- monoclinic TiSi6(BH4)4F24 (#5): r2SCAN+rVV10 computed E_gap 3.75 eV
- Cu7CoW8O32 (P1): HSE computed E_gap 2.81 eV
- trigonal Na2LiSi2B6 (#164): HSE computed E_gap 1.89 eV
- monoclinic Cd23PtSe24 (#12), no spin: HSE computed E_gap 1.04 eV
- triclinic AsS7 (#1): DD-RSH-CAM with spin-orbit coupling computed E_gap 3.75 eV
- monoclinic LaAcN2 (#8): HSE computed E_gap 1.48 eV
- tetragonal Mg4Te3Se (#121): G0W0 with spin-orbit coupling computed E_gap 3.79 eV
- orthorhombic SiSe (#63): vdW-DF-cx computed E_gap 0.00 eV
- tetragonal La2Mn2O3Se2 (#139): HSE computed E_gap 2.56 eV [experimental value: optical gap 1.38 eV (powder, absorption onset)]
- hexagonal La2Si (#189): r²SCAN computed E_gap 0.00 eV
- monoclinic LiAgAl2TiSi3O12 (#4): HSE computed E_gap 5.36 eV
- trigonal Hf13C8P3S3 (#156): r²SCAN computed E_gap 0.00 eV
- trigonal TaMoTeF15 (#147): G0W0 with spin-orbit coupling computed E_gap 6.66 eV
- tetragonal CuMg2N2 (#139): r2SCAN+rVV10 computed E_gap 0.00 eV
- tetragonal PaV2Si2C (#123): r²SCAN computed E_gap 0.00 eV
- Zn3Be4O7 (P21): DD-RSH-CAM with spin-orbit coupling computed E_gap 6.96 eV
- trigonal Ga2Ge2AsTe (#164): HSE computed E_gap 0.61 eV
- Ga2Al7As9 (P63cm): HSEsol computed E_gap 2.17 eV
- orthorhombic V3Mn5Si16 (#16): r²SCAN computed E_gap 0.00 eV
- tetragonal Ti4TaGe3 (#140): r²SCAN computed E_gap 0.00 eV
- Na2Mo3Se4 (P-1): r2SCANh computed E_gap 1.81 eV
- monoclinic LiAgMgSnO4 (#14): r2SCAN+rVV10 computed E_gap 2.00 eV
- cubic Tm2SnS4 (#227): HSE (remark: 4f levels left out) computed E_gap 1.96 eV
- Y5ZnSb3 (P63/mcm): r2SCAN+rVV10 computed E_gap 0.00 eV
- cubic AlSb: an optimally tuned hybrid with spin-orbit coupling computed E_gap 1.66 eV [experimental value: band gap 1.58 eV (sphalerite, 300 K, indirect)]
- orthorhombic LiSiAsTe (#29): HSE computed E_gap 2.01 eV
- BiFeCl4 (C2/m): HSE computed E_gap 2.45 eV
- monoclinic K2CdO2 (#15): G0W0 with spin-orbit coupling computed E_gap 3.21 eV
- monoclinic Cu8Mo3O16(SO4) (#6): HSE computed E_gap 3.23 eV
- hexagonal BN (#186): HSE computed E_gap 6.94 eV [experimental value: BN (phase not stated): band gap 6.4 eV (300 K, indirect)]
- monoclinic SrCu2SiSe4 (#5): r2SCANh computed E_gap 1.91 eV
- hexagonal ZnBe3Te4 (#186): HSE06 with spin-orbit coupling computed E_gap 2.17 eV